{"compound": "Hf2Si2PBr", "space_group": "P4mm", "method": "PET-OMAD-S (machine-learned potential)", "formation energy [eV per atom]": -0.83}
{"compound": "NbZrCN", "space_group": "P4/mmm", "system": "at 12 gigapascals", "method": "DFT-LDA", "density of states at the Fermi level [states/eV per atom]": 0.337, "mean Fermi velocity [10⁵ m/s]": 8.130}
{"compound": "InGaP2", "space_group": "P3m1", "system": "P3m1 order with 12% unlike pairs", "method": "PBE+D3", "remark": "doubtful: it includes the strain energy of another functional's geometry", "energy relative to the P3m1 order with 25% unlike pairs [meV/atom]": 10.62}
{"compound": "In2GaSe3", "system": "sheet, +1% uniaxial strain along a shortest lattice vector, other dimensions held", "method": "WC", "electron effective mass [electron masses]": 0.17}
{"compound": "In2MnFeO6", "space_group": "P-6m2", "system": "+1.12% shear strain between [0001] and [1-100]", "method": "DFT-LDA", "computed band gap [eV]": 0.00}
{"compound": "RbKMg2F6", "space_group": "P4/mmm", "method": "DFT (PBE)", "volume [Å³ per atom]": 14.0}
{"compound": "NaCl-type indium monotelluride", "system": "at 0.5 gigapascals", "method": "r2SCAN+D3(BJ)", "volume [Å³ per atom]": 29.1, "experiment": "InTe (Fm-3m) at ambient pressure: volume 29.22 Å³/atom (diffraction)"}
{"compound": "LaZnPO", "space_group": "P4/nmm", "system": "(100) biaxial strain, ε = +0.5%", "method": "PET-OMAD-S (machine-learned potential)", "lowest optical phonon at the zone centre (negative if imaginary) [cm⁻¹]": 24.14}
{"compound": "BaSrBi", "space_group": "Imm2", "system": "(100) biaxial strain, ε = -2.4%", "method": "AM05", "volume [Å³ per atom]": 39.7}
{"compound": "thortveitite-type magnesium pyroarsenate", "method": "revPBE+D3(BJ)", "computed band gap [eV]": 3.06}
{"compound": "Fe7Ni", "space_group": "C2/m", "system": "-0.8% uniaxial strain parallel to [100]", "method": "DFT (PBE)", "volume [Å³ per atom]": 11.6}
{"compound": "HfTaZr2Si4", "space_group": "Pmmm", "system": "with the lattice vectors of HfTaV2Si4", "method": "DFT (PBE)", "mean distance to the nearest neighbour [Å]": 2.577, "mean distance from the Zr site to its 12 nearest neighbours [Å]": 2.790}
{"compound": "ZrTaGe2", "space_group": "Immm", "method": "WC", "density of states within about 0.2 eV of the Fermi level [states/eV per atom]": 0.458, "mean Fermi velocity [10⁵ m/s]": 5.921}
{"compound": "zinc oxide", "system": "+1% uniaxial strain parallel to [1-100]", "method": "Tersoff (force field)", "volume [Å³ per atom]": 11.8, "experiment": "unstrained ZnO (P63mc): volume 11.90 Å³/atom (298 K, diffraction)"}
{"compound": "Au4InAgSn6", "space_group": "P3m1", "method": "PET-OMat-S (machine-learned potential)", "remark": "without LO-TO splitting", "highest zone-center phonon [cm⁻¹]": 152}
{"compound": "Na2Li2SSe", "space_group": "R3m", "method": "DFT (PBE)", "bulk modulus [GPa]": 31}
{"compound": "3C-silicon carbide", "space_group": "F-43m", "system": "(111) biaxial strain, ε = +1%", "method": "rSCAN", "volume [Å³ per atom]": 10.5, "experiment": "unstrained SiC (F-43m): volume 10.35 Å³/atom (diffraction)"}
{"compound": "rocksalt magnesium sulfide", "method": "r2SCAN meta-GGA", "computed band gap [eV]": 3.46}
{"compound": "Cs2MnSnTe4", "space_group": "Fddd", "method": "DFT (PBE)", "magnetic moment [μB per atom]": 0.62}
{"compound": "InSe", "system": "sheet", "method": "PET-OMat-S (machine-learned potential)", "remark": "without LO-TO splitting", "highest zone-center phonon [cm⁻¹]": 215}
{"compound": "CaZrCSe", "space_group": "P3m1", "method": "vdW-DF", "volume [Å³ per atom]": 27.3}
{"compound": "Sn4C3Ge", "space_group": "P3m1", "method": "DFT-LDA", "remark": "doubtful: it includes the strain energy of another functional's geometry", "formation energy [eV per atom]": 0.78}
{"compound": "ScBN2", "space_group": "P3m1", "method": "DFT (PBEsol)", "remark": "doubtful: the cell is unstable against strain in DFT", "elastic constant C11 [GPa]": -222.3, "elastic constant C12 [GPa]": 535.5, "elastic constant C13 [GPa]": 150.1, "elastic constant C33 [GPa]": 415.3, "elastic constant C44 [GPa]": -124.9}
{"compound": "InScNiO4", "space_group": "I4mm", "method": "MACE-MPA-0 (machine-learned potential)", "lowest optical phonon at the zone centre (negative if imaginary) [cm⁻¹]": -205.8}